Crystal; Symmetry; Case; Functional; Remark; Result; experimental value
MnS; Cmc21; -; r2SCAN; doubtful; electron effective mass m* 1.18 mₑ; -
monoclinic Ca3PbO4; C2/m, monoclinic; -; HSE06@PBE; -; calculated band gap 3.53 eV; -
NbSe2 (niobium diselenide); -; nanosheet; PBE; without LO-TO splitting; ω_max(Γ) 285 cm^-1; -
tetragonal MoLi5NAs2; P4/mmm, tetragonal; -; r2SCAN; -; electronic density of states near the Fermi level (within about 0.2 eV) 0.328 states/eV per atom; -
Cu2CdSnO4; P-3m1; +1.2% biaxial strain in the (0001) plane; PET-OMat-S (machine-learned potential); -; mean atomic volume 15.3 Å³ per atom; -
tetragonal Ni12FeMn3; P4/mmm, tetragonal; -; LDA; -; mean atomic volume 10.3 Å³ per atom; -
cubic Co (cobalt); Fm-3m, cubic; -; AM05; -; "electronic density of states near the Fermi level (within about 0.2 eV) 1.116 states/eV per atom; average Fermi velocity 3.866 10⁵ m/s; spin polarization near EF -72.83 %; max. atomic spin moment ms 1.689 μ_B"; Co (cubic close-packed (fcc), nanocrystalline, Fm-3m): ordered moment 1.8 μB (film, 21.6 nm, for Co, 300 K, SQUID magnetometry)
tetragonal Pt3Co3Fe2; P-4m2, tetragonal; +0.8% biaxial strain parallel to (001); EAM (force field); -; "strain-induced change in total energy 0.606 meV atom⁻¹; average in-plane normal stress (+ tensile, − compressive) 0.956 GPa"; -
rhombohedral AlPtTa3Nb3; R3, rhombohedral; under biaxial strain of +2.25% in the (0001) plane, other dimensions fixed; PBEsol; -; "electronic density of states near the Fermi level (within about 0.2 eV) 1.346 states/eV per atom; strain-induced change in total energy 22.49 meV atom⁻¹; average in-plane normal stress (+ tensile, − compressive) 9.360 GPa"; -
cubic LuSc3N; Pm-3m, cubic; -; r2SCAN; -; mean atomic volume 19.7 Å³ per atom; -
CuInF4; Cmmm; +1.8% shear strain between [010] and [100]; PBE+U; -; calculated band gap 0.00 eV; -
w-boron arsenide; -; -; PET-OMAD-S (machine-learned potential); -; E − EZB 11.61 meV atom⁻¹; -